DFT results

[PBE+D3(BJ)] TiVCl₆ (space group P-31m): a = 6.138 angstrom, c-axis length = 5.751 angstrom, crystallographic density D_x = 2.757 g cm⁻³, average nearest-neighbor distance = 2.378 angstrom, minimum distance from Ti to its nearest neighbors = 2.376 angstrom, maximum distance from Ti to its first-shell neighbors = 2.376 angstrom
[PBE] CaMgF₄ (space group Cmc2₁): a = 3.856 angstrom, length of lattice vector b = 14.78 angstrom, c-axis length = 5.444 angstrom, crystallographic density D_x = 3.004 g cm⁻³, average nearest-neighbor distance = 2.043 angstrom, minimum distance from Mg to its nearest neighbors = 1.944 angstrom
[r2SCAN] NbTiO₄ (space group Pmn2₁): a = 2.970 angstrom, length of lattice vector b = 9.487 angstrom, c-axis length = 4.744 angstrom, crystallographic density D_x = 5.088 g cm⁻³, average nearest-neighbor distance = 1.975 angstrom
[PBEsol] Zr₂Ni (space group I4/mcm): a = 6.423 angstrom, c-axis length = 5.144 angstrom, crystallographic density D_x = 7.547 g cm⁻³, average nearest-neighbor distance = 2.675 angstrom; vs experiment: a = 6.487, c = 5.266 Å (diffraction), density 7.234 g/cm³ (single crystal, 293 K)
[PBE] MgCdZnO₃ (space group Imm2): a = 3.373 angstrom, length of lattice vector b = 3.384 angstrom, c-axis length = 14.43 angstrom, crystallographic density D_x = 5.045 g cm⁻³, average nearest-neighbor distance = 2.040 angstrom, minimum distance from O to its nearest neighbors = 1.997 angstrom
[PBEsol] ZnB₄Sn (space group Pmmm), under 4 GPa: a = 3.074 angstrom, length of lattice vector b = 3.701 angstrom, c-axis length = 5.335 angstrom, crystallographic density D_x = 6.219 g cm⁻³, average nearest-neighbor distance = 2.019 angstrom, minimum distance from Sn to its nearest neighbors = 2.576 angstrom
[PBEsol] InAlO3 (space group R32), +1.5% uniaxial strain along [1-100]: a = 5.243 angstrom, c-axis length = 13.56 angstrom, crystallographic density D_x = 5.920 g cm⁻³, average nearest-neighbor distance = 1.970 angstrom, minimum distance from O to its nearest neighbors = 1.915 angstrom, maximum distance from O to its first-shell neighbors = 2.090 angstrom
[PBE] CaCdSn₂ (space group P4/mmm), under biaxial strain of +2.4% in the (001) plane: a = 4.905 angstrom, c-axis length = 4.489 angstrom, crystallographic density D_x = 5.995 g cm⁻³, average nearest-neighbor distance = 3.325 angstrom, minimum distance from Ca to its nearest neighbors = 3.325 angstrom, maximum distance from Ca to its first-shell neighbors = 3.468 angstrom
[PBEsol] Pu2C3-type Y₂C₃, -0.5% strain applied along the [111] axis: a = 8.145 angstrom, crystallographic density D_x = 5.257 g cm⁻³, average nearest-neighbor distance = 1.796 angstrom, minimum distance from C to its nearest neighbors = 1.339 angstrom, maximum distance from C to its first-shell neighbors = 1.339 angstrom, average Poisson strain = 0.225 %; vs experiment: Y2C3 (Pu2C3 type, I-43d): density 5.09 g/cm³ (X-ray density; prepared at 70 kbar, 1300 C, X-ray diffraction); unstrained Y2C3 (Pu2C3 type, cubic, I-43d): a = 8.214 Å
[PBEsol] TaNbAl₆ (space group Cmmm), under biaxial strain of -2.25% in the (010) plane: a = 5.289 angstrom, length of lattice vector b = 8.605 angstrom, c-axis length = 5.289 angstrom, crystallographic density D_x = 6.012 g cm⁻³, average nearest-neighbor distance = 2.643 angstrom, minimum distance from Al to its nearest neighbors = 2.642 angstrom
[LDA] Ti₂Nb₂CN₃ (space group I4/mmm): a = 4.303 angstrom, c-axis length = 8.576 angstrom, crystallographic density D_x = 7.018 g cm⁻³, average nearest-neighbor distance = 2.133 angstrom, minimum distance from Nb to its nearest neighbors = 2.144 angstrom, maximum distance from Nb to its first-shell neighbors = 2.152 angstrom
[PBEsol] Mg₁₀ZnPb (space group P-62m): a = 5.496 angstrom, c-axis length = 10.12 angstrom, crystallographic density D_x = 3.234 g cm⁻³, average nearest-neighbor distance = 3.064 angstrom, minimum distance from Zn to its nearest neighbors = 3.022 angstrom, maximum distance from Zn to its first-shell neighbors = 3.173 angstrom